When AgBi(IO3)4 (Cc, monoclinic) is calculated with rev-vdW-DF2, the volume is 15.6 Å³ per atom. We ran DFT-r2SCAN on C15 NaAu2 and found that its volume is 20.1 Å³ per atom. In experiments on it, the volume is 20.16 Å³/atom (diffraction).